Calculated properties

| crystal | symmetry | system | method | remark | result | experimental value |
|---|---|---|---|---|---|---|
| Sc₃YIn₂Al₃N₉ | P31m, no. 157 | - | DFT (PBEsol) | - | formation energy -1.2 eV per atom | - |
| Ag | - | (0001) film, about 7 Å thick | DFT (PBEsol) | - | work function 4.5 eV | - |
| (100) MnGaGe surface | P4/nmm, no. 129 | 9.9 Å film | r2SCAN meta-GGA | - | calculated band gap 0.0 eV | - |
| KLiBi₂O₆ | R32, no. 155 | - | AM05 | - | calculated band gap 0.2 eV | - |
| YSc₅N₆ | C2/m, no. 12 | - | DFT (PBE) | - | bulk modulus 188 GPa | - |
| InBP2 | R3m | - | r2SCAN meta-GGA | - | density of states within about 0.4 eV of the Fermi level 0.065 states/eV per atom | - |
| In₈O₁₁N | P1, no. 1 | close pair | SevenNet-0+D3(BJ) (machine-learned potential) | doubtful: the cells may differ in a second way, such as a distortion that only some of them made, so their differences needn't come from the stated change | interaction energy of the pair (negative for attraction) 0.538 eV | - |
| CdZnIn4O8 | I-4m2 | - | PBE0 | - | calculated widest gap near the Fermi level 3.471 eV; calculated gap between filled and empty levels 3.471 eV | - |
| ordered GeS₀.₅Se₀.₅ | Pmc2₁, no. 26 | ultrathin sheet, 2 layers | vdW-DF | - | calculated band gap 1.2 eV | bulk GeS0.5Se0.5 (alloy, Pnma): band gap = 1.28 eV (optical absorption) |
| Sb | C2/m, no. 12 | Ge_Sb, under +0.75% of biaxial strain in the (11-20) plane, 12.5% Ge | DFT (PBE) | doubtful | density of states within about 0.4 eV of the Fermi level 0.347 states/eV per atom | - |
| orthorhombic SiP₂ | Pbam, no. 55 | ultrathin sheet, 1 layer | PBE+D3(BJ) | - | cleavage energy 0.4 J/m² | - |
| Sc₅InO₉ | Cm, no. 8 | - | DFT (PBE) | doubtful | electron effective mass 1.13 electron masses | - |
| WSSe | - | V_Se[0] (site 3 of 3) in a sheet, 27-atom cell | HSE06@PBE | - | calculated widest gap near the Fermi level 1.678 eV; calculated gap between filled and empty levels 1.678 eV | - |
| Co₄HfZrSi₄ | Cmmm, no. 65 | - | DFT-LDA | doubtful: it includes the strain energy of another functional's geometry | energy of mixing from Co2HfSi2 and Co2ZrSi2 in the I4/mmm structure 0.209 meV/atom | - |
| ordered Hf₀.₅Ti₀.₅Si₂ | Amm2, no. 38 | Ta_Hf, 1 in 9 | DFT (PBE) | - | lattice constant a 3.615 Å; lattice constant b 3.610 Å; lattice constant c 14.07 Å; mean distance from the doped site to its 10 nearest neighbours 2.761 Å; change in volume per atom -0.557 % | - |
| (010) ordered Mg₀.₈Zn₀.₂O surface | Immm, no. 71 | 8.4 Å film | DFT (PBEsol) | - | ionization energy 5.0 eV | - |
| (010) Sc₃InAlN₅ surface | Imm2, no. 44 | 9.0 Å film | revTPSS | - | calculated smallest direct gap 0.965 eV | - |
| SnGeSi4O12 | C2 | - | DFT (PBE) | - | density 3.214 g/cm³; mean distance to the nearest neighbour 1.666 Å; lattice constant a 14.42 Å; lattice constant b 4.979 Å; lattice constant c 9.109 Å; β of the conventional cell 128.5 ° | - |
| SnGeSi2O8 | C2 | - | HSE06 hybrid DFT | doubtful: it includes the strain energy of another functional's geometry | energy of mixing from SnSiO4 and GeSiO4 in the C2221 structure 1.593 meV/atom | - |
| (11-20) Mg₃SSeTe surface | P3m1, no. 156 | 4.3 Å film | DFT (PBEsol) | - | ionization energy 6.3 eV | - |
| (010) In₂GaPAs₂ surface | Cm, no. 8 | 4.2 Å film | RPBE | - | ionization energy 5.1 eV | - |
| Hf2NbZr3Zn6 | Cmm2 | - | DFT (PBEsol) | - | formation energy -0.2 eV per atom | - |
| Mg₂ZnS₃ | I-4m2, no. 119 | - | DFT-LDA | - | volume 21 Å³ per atom | - |
| malayaite (CaSnSiO₅) | - | - | DFT (PBEsol) | - | lattice constant a 6.686 Å; lattice constant b 8.906 Å; lattice constant c 7.171 Å | a = 6.668 Å (X-ray diffraction, on the paper's own axes) |
| ordered Hf₀.₇₅Zr₀.₂₅Se₂ | P2/m, no. 10 | ultrathin sheet, 2 layers | DFT (PBE) | - | calculated band gap 0.3 eV | - |
| (010) ordered Ge₀.₅Si₀.₅O₂ surface | Pmn2₁, no. 31 | 8.7 Å film | HSE06@PBE | - | calculated band gap 5.1 eV | - |
| Li₂Mg₃As₂S | P4/mmm, no. 123 | P_S, 1 in 4 | DFT (PBE) | - | density of states within about 0.4 eV of the Fermi level 0.219 states/eV per atom | - |
| (110) ordered In₀.₅Ga₀.₅ surface | Pm-3m, no. 221 | 7.5 Å film | r2SCAN meta-GGA | - | density of states within about 0.2 eV of the Fermi level 0.453 states/eV per atom | - |
| ordered Ga₀.₅Al₀.₅Sb | Pmc2₁, no. 26 | - | r2SCAN meta-GGA | - | formation energy -0.2 eV per atom | - |
| GaAlO3 | R32 | Ce substituting for Al, 1 in 8 | DFT (PBEsol) | - | net spin moment of the cell 0.926 μB; largest spin moment on one atom 0.781 μB | - |
| Ti₄NbN₅ | C2/m, no. 12 | C_N (next to 2 Nb and 4 Ti), 1 in 15 | DFT (PBE) | - | density of states within about 0.4 eV of the Fermi level 0.411 states/eV per atom | - |
| Ge₂Si | P3m1, no. 156 | - | PW91 | - | calculated gap between filled and empty levels 0.117 eV | - |